Calculated properties

Compound & Symmetry & System & observed & Functional & Remark & Result \\
\hline
GaN & P63/mmc & - & - & PBE+D3 & - & relative energy vs. the wurtzite polymorph 588.5 meV/atom \\
CaZn$_2$P$_2$ & No. 164 & +1.5% biaxial strain in the (11-20) plane & unstrained CaZn2P2 (P-3m1): a = 4.038, c = 6.836 Å (diffraction) & PBEsol & - & unit-cell edge length a 4.025 Å; cell length c 6.833 Å; density 4.078 g/cm^3; nearest-neighbor distance averaged over all atoms 2.513 Å; d$_{min}$(Zn–first shell) 2.412 Å; maximum distance from Zn to its first-shell neighbors 2.524 Å \\
Ga5AlSb6 & P3m1 & at 4.5 GPa & - & r2SCAN & - & volume per atom 27.0 Å^3/atom \\
TaSSe & No. 11 & - & - & r2SCAN & doubtful: it includes the strain energy of another functional's geometry & ΔE vs. R3m order -4.559 meV/atom \\
Mo$_2$STe$_3$ & No. 44 & -1% biaxial strain in the (010) plane & - & r2SCAN+rVV10 & - & strain energy per atom 2.890 meV/atom; average in-plane stress (σ$_{xx}$ + σ$_{yy}$)/2 (tensile > 0) -1.820 GPa \\
NaLaRu2O6 & Fm-3m & - & - & SevenNet-l3i5 (machine-learned potential) & - & volume per atom 12.2 Å^3/atom \\
GeSe & - & sheet & - & HSE06@PBE & - & theoretical bandgap energy 1.25 eV \\
PtAs2 & Pnnm & - & - & PBE & without LO-TO splitting & highest optical phonon frequency at Γ 271 cm⁻¹ \\
ZrTi$_3$O$_8$ & No. 8 & -3% biaxial strain in the (010) plane & - & vdW-DF-C09 & - & electron band mass 0.60 m_0 \\
NaAu$_4$Bi$_2$ & No. 166 & - & - & PBEsol & - & density 12.88 g/cm^3; nearest-neighbor distance averaged over all atoms 2.915 Å; unit-cell edge length a 4.751 Å; mean first-shell distance ⟨R⟩ for the Au site 3.065 Å \\
AlN & No. 216 & - & AlN (P63mc): Poisson's ratio = 0.24 (ceramic), longitudinal speed of sound = 10400 m/s (single crystal, thickness extensional mode), Debye temperature = 1150 K (298 K); AlN (hexagonal, P63mc): microindentation hardness = 12 GPa; AlN (wurtzite, P63mc): transverse speed of sound = 6333 m/s & PW91 & - & VRH Poisson's ratio 0.242; empirical-model Hv 18.38 GPa; polycrystalline P-wave velocity 10.57 km s⁻¹; shear sound speed (polycrystalline) 6.170 km s⁻¹; elastic Debye temperature θ$_D$ 926.2 K \\
Hf$_2$Ir$_3$Pt$_3$B$_2$ & No. 99 & - & - & r2SCAN & - & theoretical bandgap energy 0.00 eV \\
YSc2In2N5 & R3m & - & - & PET-OMat-S (machine-learned potential) & - & elastic constant C$_{44}$ 91.65 GPa; VRH Poisson's ratio 0.243; polycrystalline P-wave velocity 7.037 km s⁻¹; shear sound speed (polycrystalline) 4.097 km s⁻¹; elastic Debye temperature θ$_D$ 579.2 K \\
Li$_2$TaNbO$_6$ & No. 25 & - & - & PBE & - & unit-cell edge length a 3.941 Å; unit cell dimension b 7.883 Å; cell length c 4.102 Å; density 4.999 g/cm^3; nearest-neighbor distance averaged over all atoms 1.939 Å; d$_{min}$(Nb–first shell) 1.790 Å \\
SiGe$_3$O$_8$ & No. 5 & - & - & PBE & doubtful: it includes the strain energy of another functional's geometry & E$_f$ -1.83 eV atom⁻¹ \\
InGa$_3$Se$_2$S$_2$ & No. 156 & - & - & PBE+D3(BJ) & - & unit-cell edge length a 3.750 Å; cell length c 15.91 Å; density 4.681 g/cm^3; nearest-neighbor distance averaged over all atoms 2.456 Å; d$_{min}$(In–first shell) 2.505 Å; maximum distance from In to its first-shell neighbors 2.622 Å \\
hexagonal Laves phase NbFe$_2$ & - & -1.5% biaxial strain in the (0001) plane & - & PBEsol & doubtful & volume per atom 12.2 Å^3/atom \\
RbYCr$_2$O$_6$ & No. 123 & -2.4% uniaxial strain along [100] & - & PBE & - & magnetization M 0.40 μ_B/atom \\
NiAs-type AlP & - & - & - & PBEsol & - & DOS within ~0.2 eV of E$_F$ 0.170 states/eV per atom; ⟨v$_F$⟩ 5.805 10⁵ m/s; relative energy vs. the wurtzite polymorph 164.8 meV/atom \\
Mg$_8$S$_4$Se$_3$Te & No. 156 & +1.5% biaxial strain in the (0001) plane & - & PET-OMat-S+D3(BJ) (machine-learned potential) & - & volume per atom 25.2 Å^3/atom \\
CO2 & P6222 & - & - & mBJ & - & theoretical bandgap energy 7.82 eV \\
Au$_4$InSb & No. 216 & at 6 GPa & - & SevenNet-0 (machine-learned potential) & - & volume per atom 20.1 Å^3/atom \\
SnSi$_3$O$_8$ & No. 143 & - & - & HSE06@PBE & - & theoretical min. direct gap 5.359 eV \\
AlB5N4Sb2 & P3m1 & - & - & vdW-DF-cx & - & DOS within ~0.4 eV of E$_F$ 0.372 states/eV per atom \\
Cd$_4$SeTe$_3$ & No. 156 & - & - & RPBE & - & theoretical min. direct gap 0.466 eV \\
rock-salt CdS & No. 225 & - & CdS (greenockite, P63mc): band gap = 2.4 eV & RPBE & - & theoretical min. direct gap 1.521 eV \\
LiAsO2 & R-3m & - & - & SevenNet-l3i5+D3(BJ) (machine-learned potential) & - & VRH shear modulus G 44.51 GPa; aggregate Young's modulus Y (VRH) 120.4 GPa; elastic constant C$_{11}$ 195.9 GPa; elastic constant C$_{12}$ 121.6 GPa; elastic constant C$_{13}$ 101.3 GPa; elastic constant C$_{33}$ 190.5 GPa \\
SnSi$_4$Ge$_5$ & No. 160 & - & - & GFN1-xTB (tight binding) & - & DOS within ~0.2 eV of E$_F$ 0.066 states/eV per atom \\
Cu & No. 213 & - & Cu (cubic, Fm-3m): density = 8.96 g/cm³ (298 K) & PBEsol & - & density 8.990 g/cm^3; nearest-neighbor distance averaged over all atoms 2.423 Å; unit-cell edge length a 6.169 Å; Cu-site bond length averaged over the 12 nearest neighbours 2.550 Å \\
NaLiTa$_2$O$_4$ & No. 164 & +1.6% biaxial strain in the (0001) plane & - & PBE & - & ε$_⊥$ (normal to the (0001) plane) -0.583 % \\
HfTiZr2O8 & I-42m & - & - & PBE & - & volume per atom 11.2 Å^3/atom \\
PbMgSSe & No. 156 & - & - & LDA & - & theoretical min. direct gap 1.642 eV \\